Computed values

hybrid DFT (HSE06) gives CuPdScSn [#216] (remark: without LO-TO splitting) an ω_max(Γ) of 220 cm^-1.
HISS+SOC gives stannite Cu₂HgSiTe₄ (+3% isotropic strain within the (110) plane) a calculated band gap of 0.6 eV.
DFT (PBEsol) gives ordered Cd₀.₆Zn₀.₄Te [#160] a C13 of 29.16 GPa, a C33 of 79.16 GPa, a C44 of 14.52 GPa, a ν (Hill average) of 0.331, a longitudinal sound speed in the polycrystalline material of 3.378 km/s and an isotropic aggregate V_S of 1.700 km/s.
hybrid DFT (HSE06) predicts that AuIr₂Mg₆ [#164] has a calculated band gap of 0.0 eV.
hybrid DFT (HSE06) gives Cu3ZnO4 [P-43m] an atomic volume of 11 Å3/atom.
OFR2 gives FeGeN2 [P63/mmc] a DOS within ~0.2 eV of E_F of 0.391 states/eV per atom, a spin polarization near the Fermi level of -18.92 % and a largest atomic spin magnetic moment of 1.558 μB.
DFT (PBEsol) predicts that ordered Ge₀.₅Si₄.₅C [#25] (uniaxial strain ∥ [100]: +1.6%) has an atomic volume of 17 Å3/atom.
BLYP+U predicts that HfN₂OTi [#107] (-0.8% isotropic strain within the (110) plane) has a total (electronic + ionic) dielectric constant of 23.
DFT (r2SCAN) gives Ni₆TaTl [#123] (remark: without LO-TO splitting) an ω_max(Γ) of 255 cm^-1.
DFT (LDA) gives In₂La₆NO [#225] an atomic volume of 25 Å3/atom.
DFT (LDA) predicts that NiSn [P63/mmc] (+1.5% uniaxial strain along [0001]) has an atomic volume of 16 Å3/atom. In the lab, unstrained NiSn (P63/mmc) shows a volume of 18.18 Å³/atom (diffraction).
DFT (LDA) predicts that GaPbSc₃ [#221] has a Hill shear modulus of 39.31 GPa, a Young's modulus (Voigt–Reuss–Hill average) of 97.92 GPa, a C11 of 173.8 GPa, a C12 of 9.29 GPa, a C44 of 22.77 GPa and a ν (Hill average) of 0.246.